First-principles data

Compound, Space group, Case, lab value, Functional, Result
Lu₄Ba₃O₉, R3, -, -, the Bethe-Salpeter equation (on r²SCAN's bands), BSE-calculated electron–hole binding energy of the lowest-lying spin-singlet exciton 0.497 eV; exciton singlet–triplet splitting 16.9 meV; oscillator strength of the first bright exciton along its strongest polarization direction 1.0 per nm³; total oscillator strength of the lowest bright exciton 0.329 per nm³; energy spacing from the lowest singlet exciton (S1) to the first nondark one 79 meV; energy of the first bright exciton relative to the lowest singlet exciton 79 meV
Nb₇Ag₃O₁₉, P6₃/m, -, -, the Bethe-Salpeter equation (on r²SCAN's bands), BSE-calculated electron–hole binding energy of the lowest-lying spin-singlet exciton 0.225 eV; exciton singlet–triplet splitting 9.9 meV; energy spacing from the lowest singlet exciton (S1) to the first nondark one 0.000 meV; energy of the first bright exciton relative to the lowest singlet exciton 181 meV
alpha-AgGaO2, R-3m, -, -, the Bethe-Salpeter equation (on r²SCAN's bands), BSE-calculated electron–hole binding energy of the lowest-lying spin-singlet exciton 0.159 eV; energy spacing from the lowest singlet exciton (S1) to the first nondark one 130 meV; exciton singlet–triplet splitting 20.9 meV
NbLi₃S₄, P-43m, -, -, the Bethe-Salpeter equation (on r²SCAN's bands), BSE-calculated electron–hole binding energy of the lowest-lying spin-singlet exciton 1.968 eV; exciton singlet–triplet splitting 313.4 meV; oscillator strength of the first bright exciton along its strongest polarization direction 0.6 per nm³; total oscillator strength of the lowest bright exciton 0.58 per nm³; energy spacing from the lowest singlet exciton (S1) to the first nondark one 299 meV; energy of the first bright exciton relative to the lowest singlet exciton 299 meV
K₂TiAs₂O₈, P-3, -, -, the Bethe-Salpeter equation (on r²SCAN's bands), BSE-calculated electron–hole binding energy of the lowest-lying spin-singlet exciton 1.616 eV; energy of the first bright exciton relative to the lowest singlet exciton 115 meV; energy spacing from the lowest singlet exciton (S1) to the first nondark one 115 meV; total oscillator strength of the lowest bright exciton 0.15 per nm³; oscillator strength of the first bright exciton along its strongest polarization direction 0.2 per nm³; exciton singlet–triplet splitting 175.7 meV
KBrF₄ (potassium tetrafluorobromate(III)), I4/mcm, -, -, the Bethe-Salpeter equation (on r²SCAN's bands), BSE-calculated electron–hole binding energy of the lowest-lying spin-singlet exciton 3.704 eV; exciton singlet–triplet splitting 849.4 meV; energy spacing from the lowest singlet exciton (S1) to the first nondark one 2124 meV; energy of the first bright exciton relative to the lowest singlet exciton 2140 meV
SiTeS, P2₁/c, -, -, the Bethe-Salpeter equation (on r²SCAN's bands), BSE-calculated electron–hole binding energy of the lowest-lying spin-singlet exciton 0.340 eV; exciton singlet–triplet splitting 138.5 meV; oscillator strength of the first bright exciton along its strongest polarization direction 0.6 per nm³; total oscillator strength of the lowest bright exciton 0.20 per nm³; energy spacing from the lowest singlet exciton (S1) to the first nondark one 45 meV; energy of the first bright exciton relative to the lowest singlet exciton 227 meV
Ti₃Ca₄O₁₀, Pbca, -, -, the Bethe-Salpeter equation (on r²SCAN's bands), BSE-calculated electron–hole binding energy of the lowest-lying spin-singlet exciton 0.435 eV
Cs6MgS4, P63mc, -, -, the Bethe-Salpeter equation (on r²SCAN's bands), BSE-calculated electron–hole binding energy of the lowest-lying spin-singlet exciton 0.437 eV; exciton singlet–triplet splitting 20.5 meV; energy spacing from the lowest singlet exciton (S1) to the first nondark one 247 meV
SrO₂ (strontium peroxide), I4/mmm, -, -, the Bethe-Salpeter equation (on r²SCAN's bands), BSE-calculated electron–hole binding energy of the lowest-lying spin-singlet exciton 1.811 eV; exciton singlet–triplet splitting 1106.9 meV; oscillator strength of the first bright exciton along its strongest polarization direction 0.2 per nm³; total oscillator strength of the lowest bright exciton 0.12 per nm³; energy spacing from the lowest singlet exciton (S1) to the first nondark one 0.000 meV; energy of the first bright exciton relative to the lowest singlet exciton 0.000 meV
C₃H₈ON₂F, P1, -, -, the Bethe-Salpeter equation (on r²SCAN's bands), BSE-calculated electron–hole binding energy of the lowest-lying spin-singlet exciton 3.590 eV; exciton singlet–triplet splitting 396.6 meV; oscillator strength of the first bright exciton along its strongest polarization direction 2.6 per nm³; total oscillator strength of the lowest bright exciton 0.86 per nm³; energy spacing from the lowest singlet exciton (S1) to the first nondark one 419 meV; energy of the first bright exciton relative to the lowest singlet exciton 1911 meV
moganite (SiO2), C2/c, -, "SiO2 (α-quartz, P3121): exciton binding energy 0.6 eV (single crystal, approximate, absorption edge minus first exciton peak)", the Bethe-Salpeter equation (on r²SCAN's bands), BSE-calculated electron–hole binding energy of the lowest-lying spin-singlet exciton 1.052 eV; exciton singlet–triplet splitting 228.3 meV; oscillator strength of the first bright exciton along its strongest polarization direction 0.46 per nm³; total oscillator strength of the lowest bright exciton 0.15 per nm³; energy spacing from the lowest singlet exciton (S1) to the first nondark one 85 meV; energy of the first bright exciton relative to the lowest singlet exciton 558 meV
Hf₃SiO₈, I-42m, gap: G0W0, -, the Bethe-Salpeter equation (on r²SCAN's bands), BSE-calculated electron–hole binding energy of the lowest-lying spin-singlet exciton 0.961 eV; energy of the first bright exciton relative to the lowest singlet exciton 413 meV; energy spacing from the lowest singlet exciton (S1) to the first nondark one 305 meV; exciton singlet–triplet splitting 41.0 meV
Ti₄NdSr₂NaO₁₂, P-42m, -, -, the Bethe-Salpeter equation (on r²SCAN's bands), BSE-calculated electron–hole binding energy of the lowest-lying spin-singlet exciton 0.388 eV; exciton singlet–triplet splitting 16.0 meV; energy spacing from the lowest singlet exciton (S1) to the first nondark one 247 meV
(CH₃NH₃)₂HgI₄, Cmce, -, -, the Bethe-Salpeter equation (on r²SCAN's bands), BSE-calculated electron–hole binding energy of the lowest-lying spin-singlet exciton 0.517 eV; energy of the first bright exciton relative to the lowest singlet exciton 494 meV; energy spacing from the lowest singlet exciton (S1) to the first nondark one 494 meV; exciton singlet–triplet splitting 218.0 meV
θ-aluminium oxide, C2/m, -, "Al2O3 (R-3c): exciton binding 0.13 eV (from a model of the critical points, by vacuum ultraviolet spectroscopy)", the Bethe-Salpeter equation (on r²SCAN's bands), BSE-calculated electron–hole binding energy of the lowest-lying spin-singlet exciton 0.590 eV; exciton singlet–triplet splitting 123.7 meV; oscillator strength of the first bright exciton along its strongest polarization direction 5.1 per nm³; total oscillator strength of the lowest bright exciton 1.70 per nm³; energy spacing from the lowest singlet exciton (S1) to the first nondark one 0.000 meV; energy of the first bright exciton relative to the lowest singlet exciton 0.000 meV
ordered Al₂CSe₀.₅S₀.₅, P3m1, gap: HSE06, -, the Bethe-Salpeter equation (on r²SCAN's bands), BSE-calculated electron–hole binding energy of the lowest-lying spin-singlet exciton 0.250 eV; energy of the first bright exciton relative to the lowest singlet exciton 6 meV; energy spacing from the lowest singlet exciton (S1) to the first nondark one 6 meV; total oscillator strength of the lowest bright exciton 0.29 per nm³; oscillator strength of the first bright exciton along its strongest polarization direction 0.4 per nm³